Li2TlAsCl6 [R-3] by DFT (r2SCAN) (remark: without LO-TO splitting) → highest Γ-point phonon frequency 318 cm-1
SrGeAs2O8 [C2/m] by hybrid DFT (HSE06) → calculated band gap E_g 4.96 eV
Mg3Y6Al2In [Immm] by rev-vdW-DF2 → N(E) within ~0.4 eV of E_F 0.653 states/eV per atom
15R-SiC [R3m], at 15 gigapascals by GFN1-xTB (tight binding) → volume per atom 10.6 Å³/atom [observed: SiC (P3m1) at ambient pressure: volume = 10.35 Å³/atom (diffraction)]